DFT results

Crystal & Space group & System & Functional & Remark & Result & experiment \\
\hline
α-tin selenide & - & 2D form, 2 layers thick & rVV10 & - & ionization energy 4.56 eV & SnSe (orthorhombic (GeS-type, Pnma)): ionisation energy 4.92 eV ((100) face, XPS secondary cut-off) \\
Al4 C5 Hf1 Zr1 & R3m & Zn at the Al position (site 1 of 4), substitution level 1/12 & PET-OMat-S (machine-learned potential) & - & substitutional energy 2.74 eV & - \\
Cu3 In2 O6 Sc1 & C2/m & (010) facet, t_film = 4.9 Å & HSE06 hybrid DFT & - & ionization energy 4.98 eV & - \\
HfZrAs4 & Pmn21 & (100) surface, 3.6 Å film & DFT (PBE) & doubtful: it includes the strain energy of another functional's geometry & E_surf 0.86 J m⁻² & - \\